Compound & Space group & Case & Theory & Remark & Result & lab value \\
\hline
K5H4Br & R-3m & - & PET-MAD-S 1.6 (machine-learned potential) & - & elastic stiffness c44 13.77 GPa; isotropic Poisson ratio (VRH) 0.196; longitudinal sound velocity vl (polycrystalline) 3.955 km/s; shear sound speed (polycrystalline) 2.433 km/s; elastic Debye temperature θD 272.3 K & - \\
CaNbVO6 & P-1, triclinic & ordered P-1 structure with 33% unlike-atom pairs & Hartree-Fock & - & onset of the high-absorption region (α ≥ 10/μm) 13.25 eV; reflectance at 589 nm 5.967 %; refractive index at 589 nm 1.647; optical extinction coefficient at a wavelength of 589 nm 0.000; refractive index at 193 nm 1.713; optical extinction coefficient at a wavelength of 193 nm 0.000 & - \\
La3YLu2O9 & P3m1, trigonal & - & MACE-MPA-0 (machine-learned potential) & - & ΔHf -3.61 eV atom⁻¹ & - \\
NiO & R-3m & +1.5% uniaxial strain along [1-100], other dimensions held & DFT-PBEsol & - & mean NN distance 2.065 Å; distance from nickel to the closest atom in its first coordination shell 2.065 Å; distance from Ni to its farthest first-shell neighbor 2.081 Å & - \\
Ba2GaNbO6 & P4/mmm & -2.4% uniaxial strain along [100] & DD-RSH-CAM & - & theoretical electronic band gap 3.11 eV & - \\
Ba4Bi2Se & I4/mmm, tetragonal & - & DFT (LDA) & doubtful: it includes the strain energy of another functional's geometry & ΔHf -1.09 eV atom⁻¹ & - \\
PuIn2 & Fd-3m & - & DFT-PBEsol & - & max. atomic spin moment ms 5.429 μ_B; isotropic Poisson ratio (VRH) 0.297; longitudinal sound velocity vl (polycrystalline) 3.119 km/s; shear sound speed (polycrystalline) 1.674 km/s; elastic Debye temperature θD 191.6 K & - \\
α-Ti & - & +1% equibiaxial strain in (11-20) & spline MEAM (force field) & - & E_strain 1.892 meV per atom; half-trace of the in-plane stress tensor (compression negative) 1.739 GPa & - \\
Ga2AlSb3 & Cm, monoclinic & - & DFT (r2SCAN) & - & CBM effective mass 0.05 mₑ & - \\
TaAlF5 & Immm, orthorhombic & - & LAK & doubtful: a missing or small moment may come from starting with too little spin, or none & density of states N(E) averaged over approximately EF ± 0.2 eV 0.995 states/eV per atom & - \\
hcp Hf & P63/mmc, hexagonal & - & PET-OMat-S (machine-learned potential) & - & mean atomic volume 22.4 Å³ per atom & volume 22.35 Å³/atom (diffraction) \\
LaNi12B6 & R-3m & - & DFT (r2SCAN) & - & softest optical mode frequency at q = 0 (negative if unstable) 107.0 cm-1 & - \\
wolframite NiWO4 & - & (010) plane strained biaxially by +2%, remaining dimensions unchanged & hybrid DFT (HSE06) & - & max. atomic spin moment ms 1.747 μ_B; median of the optical transition energies 7.970 eV & unstrained NiWO4 (P2/c): ordered moment 2.25 μB (single crystal, for Ni, single-crystal neutron diffraction) \\
C14H4S12 & P21 & -1.6% uniaxial strain along [100] & GW (G0W0 from r2SCAN) & - & theoretical minimum direct band gap 2.971 eV & - \\
Fe7Ni2 & P-3m1, trigonal & - & DFT (LDA) & - & mean atomic volume 10.7 Å³ per atom & - \\
Ta3NbFe4Co4Ga4 & P-43m, cubic & - & PBEsol+DMFT & - & largest long-lived d-shell local moment in the paramagnetic state 0.564 μ_B; highest instantaneous on-site magnetic moment of the d electrons 1.748 μ_B; quasiparticle mass enhancement 1.832 & - \\
ZnSiPBi & Cc, monoclinic & - & DFT-PBEsol & - & directionally averaged hole effective mass (harmonic mean) 0.117 mₑ; arithmetic mean of the Voigt and Reuss shear moduli 35.02 GPa; VRH Young's modulus 88.94 GPa; isotropic Poisson ratio (VRH) 0.270; longitudinal sound velocity vl (polycrystalline) 4.354 km/s & - \\
Pt5Si3 & Pbam, orthorhombic & - & hybrid DFT (HSE06) & - & ΔHf -0.68 eV atom⁻¹ & - \\
Ca4CuO5 & I4/m, tetragonal & lattice fixed to that of Ca4AgO5 & DFT (LDA) & - & density of states N(E) averaged over approximately EF ± 0.2 eV 0.643 states/eV per atom; max. atomic spin moment ms 0.000 μ_B & - \\
Zn6S5Te & R3, rhombohedral & - & DFT (r2SCAN) & - & CBM effective mass 0.19 mₑ & - \\
PtPdNiSi3 & Pm, monoclinic & - & DFT (r2SCAN) & - & a-axis length 4.895 Å; unit cell dimension b 3.300 Å; unit-cell parameter c 9.966 Å; ρ 9.168 g/cm³; mean NN distance 2.384 Å; angle between the a and c axes of the conventional cell 90.05 degrees & - \\
double perovskite Ba2YNbO6 & - & +1.6% equibiaxial strain in (001) & DFT (r2SCAN) & doubtful & CBM effective mass 0.74 mₑ & - \\
Zr3S2Se2Te2 & P3m1 & P3m1 order with 18% unlike pairs & r2SCAN+D3(BJ) & - & density of states N(E) averaged over approximately EF ± 0.4 eV 0.390 states/eV per atom & - \\
In3GaAs2Sb2 & Pm, monoclinic & - & WC & - & density of states N(E) averaged over approximately EF ± 0.2 eV 0.069 states/eV per atom & - \\